Calculated properties

## NbSn2S6 [P-31m], freestanding sheet, 1-layer
HSE06+D3(BJ) results
computed bandgap energy: 0.0 eV

## ScNbO4 [C2/m], (110) surface plane, t_film = 11.1 Å
HSE06 hybrid DFT results
computed bandgap energy: 5.1 eV
measured: bulk ScNbO4 (monoclinic wolframite-type, P2/c): band gap 4.8 eV (powder, UV-vis diffuse reflectance)

## La4PoTe3 [Pm-3m]
HSE06 hybrid DFT results
computed bandgap energy: 0.0 eV

## IrAlO4 [Cmmm], (100) surface plane, t_film = 12.4 Å
DFT (PBEsol) results
computed bandgap energy: 0.0 eV

## LiSr4Ta3O12 [Im-3m]
HSE06 hybrid DFT results
computed bandgap energy: 4.4 eV

## ordered Sc0.8Ga0.2N [Immm], (010) surface plane, t_film = 4.5 Å
r2SCAN meta-GGA results
computed bandgap energy: 1.4 eV

## Y5P4S [I4/m]
DFT (PBEsol) results
computed bandgap energy: 0.0 eV

## BaMg3 [P6_3/mmc], (0001) surface plane, t_film = 8.0 Å
DFT-LDA results
computed bandgap energy: 0.0 eV

## CsNaHgTe2 [I-4m2], (100) surface plane, t_film = 7.1 Å
r2SCAN meta-GGA results
computed bandgap energy: 0.6 eV

## NiIn4Ag [P4/mmm]
DFT-LDA results
computed bandgap energy: 0.0 eV

## MgNi2Cu3 [R-3m], (0001) surface plane, t_film = 12.5 Å
BEEF-vdW results
computed bandgap energy: 0.0 eV

## TaZn8 [I4/mmm]
HISS results
computed bandgap energy: 0.0 eV